monoclinic As2OSe2 [C2/m, monoclinic]; HSE06+D3(BJ); calculated direct band gap: 1.365 eV
hexagonal MgNi2Zn3 [P6/mmm, hexagonal], on the lattice of MgPd2Zn3; DFT (r2SCAN) (remark: without LO-TO splitting); highest optical phonon frequency at Γ: 271 1/cm
monoclinic HgCN2 [P21/c, monoclinic]; r2SCAN+rVV10; mean atomic volume: 15 A^3/atom [experiment: volume = 15.25 Å³/atom (diffraction)]
monoclinic ZrTe2S6 [C2/m, monoclinic]; rVV10 (remark: without LO-TO splitting); highest optical phonon frequency at Γ: 296 1/cm
NiAs-type PdTe, +0.5% biaxial strain in the (0001) plane; DFT (r2SCAN); mean atomic volume: 22 A^3/atom [experiment: unstrained PdTe (P63/mmc): volume = 21.17 Å³/atom (diffraction)]
BaZnOTe [Cmcm]; DFT-PBEsol; hole conductivity effective mass (directional harmonic mean): 0.478 m_0; Voigt–Reuss–Hill shear modulus: 29.05 GPa; Young's modulus E in the Hill approximation: 72.55 GPa; Voigt-Reuss-Hill Poisson ratio ν_VRH: 0.249; longitudinal wave velocity of the polycrystalline aggregate: 3.706 km s⁻¹
TaAlB4 [P6/mmm]; HSE12s; elastic modulus C33: 463.9 GPa; elastic modulus C44: 106.1 GPa; Voigt-Reuss-Hill Poisson ratio ν_VRH: 0.190; longitudinal wave velocity of the polycrystalline aggregate: 7.921 km s⁻¹; transverse wave speed cT in a polycrystalline solid: 4.900 km s⁻¹; Debye temperature derived from elastic moduli: 781.4 K
trigonal AlBP2 [P3m1, trigonal], +1.5% uniaxial strain along [1-100], other dimensions held; MS1; E_strain: 2.261 meV/atom; applied uniaxial stress (σ > 0 for tension): 3.052 GPa
PdO2 [P-3m1]; PBEsol+DMFT; largest local d moment surviving at long times in the paramagnet: 0.029 μ_B; maximum short-time (τ = 0) d-shell moment: 1.117 μ_B
trigonal Cd2Zn4S3Se3 [P3m1, trigonal], +1% biaxial strain in the (10-10) plane; DD-RSH-CAM; calculated direct band gap: 2.103 eV
Mn2OsSi [Pmmm], +2.4% biaxial strain in the (100) plane, other dimensions held; DFT-PBEsol (remark: doubtful); average nearest-neighbor distance: 2.516 Å; shortest bond length from Os to its first coordination sphere: 2.516 Å; first-shell Os bond distance (max.): 2.552 Å
cubic Mo3Sb [Pm-3n, cubic]; hybrid DFT (HSE06); Voigt-Reuss-Hill Poisson ratio ν_VRH: 0.299; longitudinal wave velocity of the polycrystalline aggregate: 6.224 km s⁻¹; transverse wave speed cT in a polycrystalline solid: 3.335 km s⁻¹; Debye temperature derived from elastic moduli: 438.1 K
tetragonal Fe2CrCSn [P4/mmm, tetragonal], +1.5% uniaxial strain along [001]; DFT (r2SCAN); a: 3.899 Å; cell length c: 4.122 Å; volumetric mass density: 7.801 g/cm³; average nearest-neighbor distance: 2.133 Å; shortest bond length from Fe to its first coordination sphere: 1.950 Å; first-shell Fe bond distance (max.): 1.950 Å
orthorhombic ScGaAlN3 [Imm2, orthorhombic], -0.75% uniaxial strain along [010]; DFT (r2SCAN); E_strain: 0.508 meV/atom; applied uniaxial stress (σ > 0 for tension): -2.071 GPa
hexagonal Ti2W3N5 [P-6m2, hexagonal]; DFT (LDA); average DOS within approximately ±0.2 eV of the Fermi level: 0.313 states/eV per atom
orthorhombic CsK2LiCl4 [Cmmm, orthorhombic]; DFT (r2SCAN); highest Gamma-point phonon wavenumber of the calculated cell: 211.1 1/cm
Ti4W3Al [Pmmm]; MACE-MPA-0 (machine-learned potential) (remark: without LO-TO splitting); highest optical phonon frequency at Γ: 287 1/cm
rhombohedral CdAl4As4S [R3m, rhombohedral], +1% biaxial strain in the (10-10) plane, other dimensions held; DFT-PBEsol (remark: without LO-TO splitting); highest optical phonon frequency at Γ: 435 1/cm
BeCdSe2 [Cm], at 1.5 GPa; HSE12; calculated Eg: 2.8 eV
orthorhombic GaSb [Cmc21, orthorhombic]; DFT-PBEsol; highest Gamma-point phonon wavenumber of the calculated cell: 221.0 1/cm
orthorhombic Ag5Zn [Pmmm, orthorhombic]; DFT-PBEsol; Debye temperature derived from elastic moduli: 205.9 K
SrCaNiGa [R3m]; r2SCAN+rVV10; E_form: -0.3 eV per atom
orthorhombic Be2HgSSe2 [Cmc21, orthorhombic]; DFT-PBEsol; wavenumber of the lowest-lying optical phonon at the Brillouin zone centre (negative if imaginary): 42.51 1/cm; ⟨ε∞⟩: 7.377; n_avg (long-wavelength limit, mean over directions): 2.716
RbCsCaH4 [I4mm]; r2SCAN+D3(BJ); me*: 0.76 m_0
tetragonal Cs2PbCl2At2 [I4/mmm, tetragonal], at 1.5 GPa; hybrid DFT (HSE06) (remark: without LO-TO splitting); highest optical phonon frequency at Γ: 149 1/cm
monoclinic Sr4CdHgAs4 [Cm, monoclinic]; hybrid DFT (HSE06); wavenumber of the lowest-lying optical phonon at the Brillouin zone centre (negative if imaginary): 48.13 1/cm
tetragonal Sr5SSe4 [I4/mmm, tetragonal], at 4 GPa; DFT-PBEsol; mean atomic volume: 27 A^3/atom
monoclinic Ga3AlAs4 [Cm, monoclinic]; PBE0; calculated direct band gap: 1.779 eV [experiment: Ga0.75Al0.25As (alloy, F-43m): band gap = 1.81 eV (film, 300 K, direct, reflectivity)]
orthorhombic Ga5As2Sb3 [Imm2, orthorhombic]; PET-OMAD-S (machine-learned potential); mean atomic volume: 26 A^3/atom
Sn2Se3S [Fmm2]; PET-OMAD-S (machine-learned potential) (remark: without LO-TO splitting); highest optical phonon frequency at Γ: 335 1/cm
Si5C3SnGe [Cm]; hybrid DFT (HSE06); mean atomic volume: 14 A^3/atom
tetragonal CoAl5 [P4/mmm, tetragonal]; EAM (force field); bulk modulus B: 82 GPa